Formula, Space group, System, experiment, Theory, Remark, Result
trigonal Fe3Pt2Ni, P3m1, -, -, HSE, -, net magnetization 1.88 μB/atom
monoclinic Cs8SeSTe2, P2/m, using the Rb8SeSTe2 cell parameters, -, r²SCAN, doubtful, hole effective mass (harmonic mean over directions) 1.827 m0
cubic Ti3Ni, Pm-3n, -, -, MACE-MPA-0 (machine-learned potential), -, formation energy per atom -0.18 eV/atom
Bi4GeSe3, P2/c, -, -, SevenNet-0 (machine-learned potential), doubtful: it relaxed to a cell whose proportions differ from the given one's by over 8%, lowest optical-branch frequency at the BZ center (negative for an imaginary mode) -35.50 cm^-1
orthorhombic IrMoO5, Amm2, P = 2 GPa, -, PBEsol+DMFT, -, maximum long-time d-shell magnetic moment in the paramagnetic phase 0.059 Bohr magnetons; max. instantaneous d moment 1.581 Bohr magnetons; quasiparticle mass enhancement 1/Z 1.036
rhombohedral Mg2ZrPbO6, R3, -, -, GGA-PBEsol, -, C33 209.2 GPa; C44 75.04 GPa; Poisson's ratio (Voigt–Reuss–Hill average) 0.279; longitudinal sound velocity vl (polycrystalline) 6.217 km/s; isotropic aggregate VS 3.443 km/s; elastic-constant Debye temperature TD 502.1 K
rhombohedral Cu2Cr3TaS8, R-3m, -, -, r²SCAN, not the ground state, average DOS within approximately ±0.4 eV of the Fermi level 0.120 states/eV per atom; spin polarisation near the Fermi level 20.30 %; Hill-averaged shear modulus GH 44.60 GPa; E_Hill 116.2 GPa; C11 161.6 GPa; C12 72.24 GPa
monoclinic Ca2ScFe3O8, Cm, -, -, GGA-PBEsol, -, net magnetization 0.80 μB/atom
trigonal NaBaVF6, P312, -1% isotropic strain within the (0001) plane, -, sX-LDA, -, maximum site-projected spin moment 1.924 Bohr magnetons
rhombohedral Hf5ZrS3, R3, -, -, rVV10, -, formation energy per atom -1.05 eV/atom
monoclinic Mn2Pd3Ni, C2/m, -0.8% [010] uniaxial strain, -, r²SCAN, -, average DOS within approximately ±0.2 eV of the Fermi level 0.579 states/eV per atom; spin polarisation near the Fermi level -50.73 %; maximum site-projected spin moment 4.083 Bohr magnetons
monoclinic Sr2MoAgO6, C2/m, -, -, r²SCAN, -, "density 5.846 g/cm³; lattice parameter b 5.771 Å; c lattice constant 5.940 Å; ∠(a, c) of the conventional cell 126.1 deg; mean bond length between the Sr site and its 12 nearest neighbours 2.904 Å"
HfBi, P63/mmc, -, -, LAK, -, average volume per atom 27.3 Å^3/atom
KVSe2O8, C2/m, on the lattice of KVS2O8, -, r²SCAN, -, mean nearest-neighbour (NN) spacing 1.759 Å; mean bond length between the Se site and its 4 nearest neighbours 1.649 Å
monoclinic Al3SiCP2N, Pm, "Pm ordering, 46% unlike pairs", -, HSE, -, average volume per atom 14.5 Å^3/atom
hexagonal MgCdZnSe3, P63mc, -, -, evGW0@r2SCAN, -, threshold energy for strong absorption (10 per micrometer) 3.809 eV; reflectance at 589 nm 16.98 %; index of refraction at 589 nm 2.401; absorption index k at 589 nm 0.000; index of refraction at 193 nm 2.413; absorption index k at 193 nm 1.475
rhombohedral thallium(I) oxide, R-3m, -0.75% [11-20] uniaxial strain, -, rev-vdW-DF2, doubtful, conduction-band effective mass 0.16 m0
monoclinic Fr4Mg2Se3O, Cm, -, -, r²SCAN, -, "density 5.499 g/cm³; mean nearest-neighbour (NN) spacing 2.719 Å; lattice parameter along the a axis 15.06 Å; lattice parameter b 6.388 Å; c lattice constant 8.189 Å; ∠(a, c) of the conventional cell 113.8 deg"
orthorhombic Ba2CuP2, Cmc21, -, -, r²SCAN, -, lattice parameter along the a axis 4.135 Å; lattice parameter b 17.95 Å; c lattice constant 7.939 Å; density 4.509 g/cm³; mean nearest-neighbour (NN) spacing 2.667 Å
rhombohedral Zr4AlN5, R-3m, -, -, MACE-MPA-0 (machine-learned potential), -, lowest optical-branch frequency at the BZ center (negative for an imaginary mode) 85.41 cm^-1
monoclinic Cu3AsS4, Pc, -, Cu3AsS4 (Pmn21): volume = 18.27 Å³/atom (diffraction), PET-OMAD-S (machine-learned potential), -, average volume per atom 17.8 Å^3/atom
tetragonal strontium titanate, P4mm, using the BaTiO3 cell parameters, "unstrained SrTiO3 (cubic perovskite, Pm-3m): smallest direct gap = 3.77 eV (single crystal, 300 K, spectroscopic ellipsometry)", GW (G₀W₀@PBEsol), -, calculated minimum direct energy gap 4.174 eV
trigonal Sr3MgFe2O9, P3m1, -, -, PET-OMat-S (machine-learned potential), without LO-TO splitting, highest optical phonon frequency at Γ 594 cm^-1
tetragonal Li8Cu, I4/mmm, +2% isotropic strain within the (100) plane, -, GGA-PBEsol, -, calculated electronic band gap 0.00 eV